{"formula": "zinc-blende CdTe", "sg": "F-43m", "case": "+1% biaxial strain in the (110) plane, other dimensions held", "xc": "PBEsol", "elastic strain energy [meV per atom]": 1.609, "average in-plane stress (σxx + σyy)/2 (tensile > 0) [GPa]": 0.907}
{"formula": "1T-NiTe2", "xc": "PBE+D3(BJ)", "lowest zone-centre optic mode frequency (negative when imaginary) [cm⁻¹]": 83.47}
{"formula": "orthorhombic Na2O", "sg": "Pnma", "case": "+2% strain applied along the [100] axis", "xc": "LDA", "calculated minimum direct energy gap [eV]": 1.664}
{"formula": "orthorhombic ordered Hf0.5Ti0.5TaSi2", "sg": "Pmmm", "case": "pressure: 10 GPa", "xc": "LDA", "electronic DOS in a window of about ±0.2 eV centered on the Fermi energy [states/eV per atom]": 0.457}
{"formula": "tetragonal CdZrO2Br2", "sg": "P4mm", "xc": "r2SCAN+rVV10", "remark": "doubtful", "hole effective mass mh* harmonically averaged over directions [m_0]": 1.562}
{"formula": "Cs2LiLuCl6", "sg": "R-3m", "case": "+2.4% uniaxial strain along [11-20], other dimensions held", "xc": "PBE", "conduction-band effective mass [m_0]": 1.27}
{"formula": "CuPt-ordered In0.5Ga0.5P", "sg": "R3m", "case": "+1.5% strain applied along the [0001] axis", "xc": "PET-OMat-S (machine-learned potential)", "remark": "without LO-TO splitting", "maximum zone-center phonon frequency (no LO-TO splitting) [cm⁻¹]": 329, "experimental value": "unstrained In0.5Ga0.5P (alloy, F-43m): highest zone-centre phonon 372 cm⁻¹ (infrared transmission)"}
{"formula": "wurtzite LiCl", "case": "+1.6% uniaxial deformation along [0001], cell otherwise fixed", "xc": "PBE", "calculated bandgap [eV]": 5.93, "experimental value": "unstrained LiCl (phase not stated): band gap 9.4 eV (minimum gap)"}
{"formula": "tetragonal HfNbN2", "sg": "P4/mmm", "xc": "r2SCAN", "electronic DOS in a window of about ±0.2 eV centered on the Fermi energy [states/eV per atom]": 0.433, "Voigt–Reuss–Hill shear modulus [GPa]": 151.9, "modulus of elasticity (Hill average) [GPa]": 390.5, "elastic stiffness constant C11 [GPa]": 499.2, "elastic stiffness constant C12 [GPa]": 275.2, "elastic stiffness constant C13 [GPa]": 140.3}
{"formula": "trigonal SiSe2", "sg": "P-3m1", "xc": "HSE06", "calculated minimum direct energy gap [eV]": 1.808}
{"formula": "IrCoNi2Si4", "sg": "Pm", "case": "-1.2% biaxial strain in the (001) plane", "xc": "PET-OMat-S (machine-learned potential)", "elastic strain energy [meV per atom]": 3.403, "average in-plane stress (σxx + σyy)/2 (tensile > 0) [GPa]": -3.695}
{"formula": "tetragonal ordered CdS0.5Se0.5", "sg": "P-4m2", "case": "(001) in-plane biaxial strain of +1.5%", "xc": "PBEsol", "remark": "without LO-TO splitting", "maximum zone-center phonon frequency (no LO-TO splitting) [cm⁻¹]": 250}